First-principles data

InP, +1.2% (001) biaxial strain / SevenNet-l3i5+D3(BJ) (machine-learned potential) (remark: without LO-TO splitting) / highest-frequency Γ mode without LO–TO splitting: 335 cm^-1 [experimental value: unstrained InP (zinc blende, F-43m): highest zone-centre phonon 305 cm⁻¹ (single crystal, 300 K, Raman scattering)]
PbSiGe$_2$ (space group P3m1) / optB86b-vdW (remark: doubtful: it includes the strain energy of another functional's geometry) / ΔH$_f$: 0.28 eV atom⁻¹
LuSc2N3 (space group Immm), +2.4% uniaxial strain along [001] / MACE-MPA-0 (machine-learned potential) (remark: without LO-TO splitting) / highest-frequency Γ mode without LO–TO splitting: 530 cm^-1
ZnV2O6 (space group C2), +0.5% uniaxial strain along [001] / GGA-PBEsol / average volume per atom: 13.2 Å³/atom [experimental value: unstrained ZnV2O6 (C2): volume 11.07 Å³/atom (diffraction)]
Nb$_2$MnCoSb$_2$ (space group R3m), uniaxial strain ε = -1.5% along [11$\bar{2}$0] / SevenNet-0 (machine-learned potential) / energy difference ΔE with respect to the unstrained lattice: 0.960 meV/atom / uniaxial stress (+ tensile, − compressive): -1.115 GPa
Bi$_2$S$_3$ (space group R$\bar{3}$m) / MACE-MPA-0+D3(BJ) (machine-learned potential) / lowest zone-center optical phonon frequency (negative if imaginary): 45.91 cm^-1
Ag5CuIn2 (space group Pmm2), +3% uniaxial strain along [010] / PET-OMAD-S (machine-learned potential) / average volume per atom: 17.1 Å³/atom
RuCo (space group Pm), +1.5% (001) biaxial strain / GGA-PBEsol / average volume per atom: 12.2 Å³/atom
ordered In$_{0.5}$Ga$_{0.5}$Sb (space group P3m1), uniaxial strain ε = -3.6% along [11$\bar{2}$0] / GGA-PBEsol / energy difference ΔE with respect to the unstrained lattice: 9.307 meV/atom / uniaxial stress (+ tensile, − compressive): -2.600 GPa
vacancy-ordered double perovskite Cs$_2$HfI$_6$ / GGA-PBEsol / Poisson's ratio from the Hill-averaged bulk and shear moduli: 0.266 / longitudinal acoustic velocity (polycrystalline average): 1.903 km/s / transverse sound velocity v$_t$ of the polycrystalline aggregate: 1.074 km/s / Debye temperature (elastic): 102.0 K
TaAl5 (space group R-3c) / PET-OMat-S (machine-learned potential) / ΔH$_f$: -0.18 eV atom⁻¹
Ta2Nb3C2N3 (space group Amm2), +1% biaxial strain in the (001) plane / PET-MAD-S 1.6 (machine-learned potential) / energy difference ΔE with respect to the unstrained lattice: 4.489 meV/atom / average of the two in-plane principal stresses (tension taken as positive): 6.220 GPa
ScGe$_2$SbS$_5$ (space group P3m1) / rev-vdW-DF2 / average volume per atom: 21.4 Å³/atom
HfZr2TiO8 (space group P2) / GGA-PBEsol / a-axis lattice constant: 5.561 angstrom / b lattice parameter: 5.570 angstrom / unit cell dimension c: 5.875 angstrom / mass density: 5.551 g/cm3 / mean NN distance: 2.002 angstrom / lattice angle β of the conventional cell: 118.1 °
cubic Laves phase SrPd$_2$ / PET-MAD-S 1.6 (machine-learned potential) (remark: without LO-TO splitting) / highest-frequency Γ mode without LO–TO splitting: 216 cm^-1
kesterite-type MgCu$_2$SnS$_4$, ε = +1.5% along [001], all other strain components zero / CHGNet 0.3.0 (machine-learned potential) / energy difference ΔE with respect to the unstrained lattice: 0.833 meV/atom / uniaxial stress (+ tensile, − compressive): 0.782 GPa
Hf$_2$S$_2$SeTe (space group P3m1) / r²SCAN / mean density of states in a window of roughly ±0.2 eV centred on E$_F$: 0.276 states/eV per atom
cubic Laves phase LaAl$_2$ / GGA-PBEsol / mass density: 4.893 g/cm3 / mean NN distance: 3.014 angstrom / a-axis lattice constant: 8.060 angstrom / average distance from the La site to its 16 nearest neighbors: 3.379 angstrom [experimental value: density 4.74 g/cm³ (X-ray density), a = 8.13 Å (MgCu2 type)]
La$_2$Au$_4$AgPb (space group R$\bar{3}$m) / PW91 / average volume per atom: 23.2 Å³/atom
Sr$_2$FeNbO$_6$ (space group P4/mmm) / GGA-PBEsol / magnetization M: 0.37 μB per atom
MnSe (space group P6$_3$/mmc) / MACE-MPA-0 (machine-learned potential) (remark: not the ground state) / average volume per atom: 20.1 Å³/atom [experimental value: MnSe (P63mc): volume 24.70 Å³/atom (diffraction)]
face-centered cubic Co / GGA-PBEsol / average volume per atom: 10.5 Å³/atom [experimental value: volume 11.17 Å³/atom (diffraction)]
Ti3Ge (space group Pm-3n) / GGA-PBEsol / theoretical E$_g$: 0.00 eV
In$_5$GaAsBi$_5$ (space group Pmm2) / PBE+D3(BJ) (remark: doubtful: the average over energy may be far from the value at the Fermi level itself, and can even change the other way) / mean density of states in a window of roughly ±0.4 eV centred on E$_F$: 0.334 states/eV per atom
Cu$_2$SnAg (space group P$\bar{6}$m2) / GGA-PBE (remark: without LO-TO splitting) / highest-frequency Γ mode without LO–TO splitting: 246 cm^-1
Li$_3$Ni$_3$AgO$_8$ (space group R$\bar{3}$m), +2% (0001) biaxial strain / GGA-PBEsol / a-axis lattice constant: 5.958 angstrom / unit cell dimension c: 13.96 angstrom / mass density: 5.026 g/cm3 / mean NN distance: 1.963 angstrom / minimum distance from Ni to its nearest neighbors: 1.892 angstrom / maximum first-shell bond length around nickel: 2.092 angstrom
Pb$_3$ZrTi$_2$O$_9$ (space group Pmm2), +2% (001) biaxial strain / WC / theoretical E$_g$: 2.05 eV
Sn$_5$C$_3$Ge$_2$ (space group Imm2) / PET-OMat-S (machine-learned potential) / Debye temperature (elastic): 316.9 K
Pb$_2$TiSnO$_6$ (space group Pmm2), -1% (001) biaxial strain / B3LYP / theoretical E$_g$: 3.41 eV
InAlO$_3$ (space group P6$_3$/mmc), -2% (0001) biaxial strain / GGA-PBEsol / average volume per atom: 10.7 Å³/atom
YGaN$_2$ (space group R$\bar{3}$m) / GGA-PBEsol / lowest zone-center optical phonon frequency (negative if imaginary): 91.59 cm^-1 / average high-frequency dielectric constant: 9.053 / polarization-averaged long-wavelength refractive index: 3.009
CrTiNbN$_3$ (space group P3m1), -1% (0001) biaxial strain / GGA-PBE (remark: doubtful) / mean density of states in a window of roughly ±0.4 eV centred on E$_F$: 0.423 states/eV per atom / energy difference ΔE with respect to the unstrained lattice: 2.912 meV/atom